Task: estimate the r2SCAN+rVV10 result for SnPb7Se4Te4 (Pm, monoclinic).
Answer: lattice constant a 8.921 Å, lattice constant b 4.456 Å, lattice constant c 13.37 Å, density 7.923 g/cm³, mean distance to the nearest neighbour 3.073 Å and β of the conventional cell 109.1 °

Q: What does TM give for Mg4Zn3CdSe8 (C2)?
A: The hole mass (harmonic mean over directions) is 0.412 m_e.

Task: estimate the r2SCAN+D3(BJ) result for TaTi2S2Se4 (P3m1, trigonal).
Answer: formation energy -1.2 eV/atom

Task: estimate the DFT-PBEsol result for B4P3As (I-42m, tetragonal) (-1% uniaxial deformation along [001]).
Answer: lattice constant a 4.593 Å, lattice constant c 9.072 Å, density 3.663 g/cm³, mean distance to the nearest neighbour 1.965 Å, shortest distance from As to its first shell of neighbours 2.049 Å and longest distance from As to its first shell of neighbours 2.049 Å

Q: What does DFT-PBEsol give for Na2LiFeH6 (P-3m1) (spins parallel)?
A: The lattice constant a is 5.057 Å, the lattice constant c is 4.819 Å, the density is 1.786 g/cm³ and the mean distance to the nearest neighbour is 1.783 Å.

Q: What does TASK give for NaAl2S3I (Cm)?
A: The electron effective mass is 0.57 m_e.

Q: What does DFT-r2SCAN give for SrCu3Sn4O12 (Im-3)?
A: The lattice constant a is 7.708 Å, the density is 6.852 g/cm³ and the mean distance to the nearest neighbour is 2.036 Å.

Q: What does r2SCAN+D3(BJ) give for CH3N3O2S (P-1, triclinic)?
A: The electron effective mass is 4.60 m_e.

Task: estimate the SCAN+rVV10 result for Pd3Al (Fm-3m).
Answer: formation energy -0.6 eV/atom

Task: estimate the r2SCAN+D3(BJ) result for C3HClTe3 (P21/c, monoclinic) (P = 4 GPa).
Answer: electron effective mass 0.68 m_e

Q: What does r2SCAN+D3(BJ) give for Nb5Se2 (I4/mmm, tetragonal)?
A: The volume is 19 Å³/atom.

Task: estimate the EV93 result for Pt2Al3 (P-3m1, trigonal) (uniaxially strained by +2% along [11-20], zero transverse strain).
Answer: calculated band gap 0.0 eV

Q: What does MACE-MPA-0 (machine-learned potential) give for RhAl5Ir3 (Imm2, orthorhombic) (remark: without LO-TO splitting)?
A: The highest zone-center phonon is 353 cm-1.

Q: What does DFT-r2SCAN give for Zr5Pt4Au (P4/mmm, tetragonal)?
A: The volume is 18 Å³/atom.

Q: What does N12 give for In2Al4N3Sb3 (P3m1, trigonal)?
A: The formation energy is -0.1 eV/atom.

Q: What does MACE-MPA-0 (machine-learned potential) give for Pd4Si (P4/nmm, tetragonal)?
A: The lowest optical phonon at the zone centre (negative if imaginary) is 71.07 cm⁻¹.

Task: estimate the CHGNet 0.3.0 (machine-learned potential) result for ZrNi2Si2 (I4/mmm, tetragonal) ((001)-plane biaxial strain: +2%, cell clamped out of plane).
Answer: energy relative to the unstrained cell 11.68 meV/atom and mean in-plane stress, positive in tension 6.162 GPa

Q: What does GFN1-xTB (tight binding) give for WSe2 (P-6m2) (remark: doubtful: it relaxed to a cell whose proportions differ from the given one's by over 8%)?
A: The calculated smallest direct gap is 1.990 eV.
Experiment gives WSe2 (P63/mmc) a smallest direct gap of 1.62 eV (300 K, piezoreflectance).

Task: estimate the PET-MAD-S 1.6+D3(BJ) (machine-learned potential) result for Zr2Sn2S5Se3 (P3m1) (at 8 GPa).
Answer: volume 21 Å³/atom

Q: What does PET-OMat-S (machine-learned potential) give for Ti2RhCu3Al2 (P3m1, trigonal)?
A: The volume is 15 Å³/atom.

Task: estimate the DFT-PBEsol result for Ga2B2As3Sb (P3m1).
Answer: volume 19 Å³/atom

Q: What does PET-OMat-S (machine-learned potential) give for Ti5Co2 (C2/c, monoclinic) (remark: without LO-TO splitting)?
A: The highest zone-center phonon is 321 cm-1.

Q: What does SCAN give for ordered Ga0.8Al0.2As (I-4, tetragonal) ((001)-plane biaxial strain: +1.5%, cell clamped out of plane)?
A: The hole mass (harmonic mean over directions) is 0.121 m_e, the energy relative to the unstrained cell is 5.075 meV/atom and the mean in-plane stress, positive in tension is 2.408 GPa.

Q: What does DFT-PBEsol give for Al2SSeTe (Cm, monoclinic)?
A: The bulk modulus is 29 GPa.